crystal, system, functional, calculated widest gap near the Fermi level [eV], net spin moment of the cell [μB], largest spin moment on one atom [μB], measured
wurtzite ZnTe, "Bi on the Zn site, 1 in 18", DD-r2SCANH, 1.274, 1, 0.263, "ZnTe (P63mc): band gap 2.3 eV (nanostructure, micro-photoluminescence of single nanowires at room temperature)"